1. orthorhombic Pb$_2$PtSn$_3$O$_{12}$ (#65): r2SCAN+rVV10 bulk modulus K 196 GPa
2. monoclinic Gd$_2$CrO$_6$ (#15): DFT-r2SCAN bulk modulus K 95 GPa
3. orthorhombic perovskite CaTiO$_3$: DFT-r2SCAN bulk modulus K 191 GPa [expt.: bulk modulus 177 GPa (perovskite, adiabatic)]
4. Li4CdZnIn4Se4S6 (P21/m): r2SCAN+rVV10 bulk modulus K 39 GPa
5. Ho2ScHfB8 (P6/mmm): DFT-r2SCAN bulk modulus K 198 GPa
6. monoclinic Hg$_2$Al$_4$SnSiAs$_8$ (#5): r2SCAN+rVV10 bulk modulus K 71 GPa
7. Zr5Ga2C3 (R-3m): DFT-r2SCAN bulk modulus K 147 GPa
8. orthorhombic TaFeGe (#62): DFT-r2SCAN bulk modulus K 185 GPa
9. cubic Ti$_3$WC$_4$ (#221): DFT-r2SCAN bulk modulus K 302 GPa
10. KGdRu3Si2As (P4/nmm): DFT-r2SCAN bulk modulus K 34 GPa
11. cubic Ni$_2$ZnGe$_3$ (#224): DFT-r2SCAN bulk modulus K 125 GPa
12. In2Se3 (Fddd): r2SCAN+rVV10 bulk modulus K 43 GPa [expt.: In2Se3 (beta' (monoclinic, layered), C2/m): bulk modulus 41.7 GPa (powder, synchrotron XRD in diamond anvil cell)]
13. rhombohedral Ba$_4$HfO$_6$ (#167): DFT-r2SCAN bulk modulus K 84 GPa
14. rhombohedral KHfAsSe (#160): DFT-r2SCAN bulk modulus K 49 GPa
15. orthorhombic SrNi$_4$B (#62): DFT-r2SCAN bulk modulus K 124 GPa
16. Zr6GeSi (Amm2): DFT-r2SCAN bulk modulus K 111 GPa
17. hexagonal RbHf$_2$NbN$_4$ (#186): DFT-r2SCAN bulk modulus K 163 GPa
18. orthorhombic ThSnGe (#63): DFT-r2SCAN bulk modulus K 88 GPa
19. Li2HfSe3 (C2/m): DFT-r2SCAN bulk modulus K 43 GPa
20. BeZnSi2As4 (P-42c): DFT-r2SCAN bulk modulus K 81 GPa
21. orthorhombic Y$_2$HfTe$_4$S (#62): r2SCAN+rVV10 bulk modulus K 59 GPa
22. trigonal Mn$_2$GeO$_6$ (#162): DFT-r2SCAN bulk modulus K 257 GPa
23. tetragonal CoPt$_8$ (#139): DFT-r2SCAN bulk modulus K 260 GPa
24. monoclinic KCu$_2$PaSe$_4$ (#12): DFT-r2SCAN bulk modulus K 28 GPa
25. hexagonal Ni$_{21}$Cd$_5$In$_9$Sb$_7$ (#174): DFT-r2SCAN bulk modulus K 113 GPa
26. orthorhombic NaHoGe$_2$Te$_4$ (#55): r2SCAN+rVV10 bulk modulus K 29 GPa
27. triclinic NiNbO$_4$ (#2): DFT-r2SCAN bulk modulus K 179 GPa
28. trigonal CeNb$_2$C$_3$ (#164): DFT-PBEsol bulk modulus K 243 GPa
29. tetragonal PbHg$_6$Al$_8$Te$_{20}$ (#82): DFT-r2SCAN bulk modulus K 29 GPa
30. trigonal CsLa$_2$PS$_2$ (#164): r2SCAN+rVV10 bulk modulus K 50 GPa
31. trigonal Li$_{13}$GaNb$_{14}$O$_{28}$ (#147): DFT-r2SCAN bulk modulus K 160 GPa
32. orthorhombic CoTeSe (#29): DFT-r2SCAN bulk modulus K 76 GPa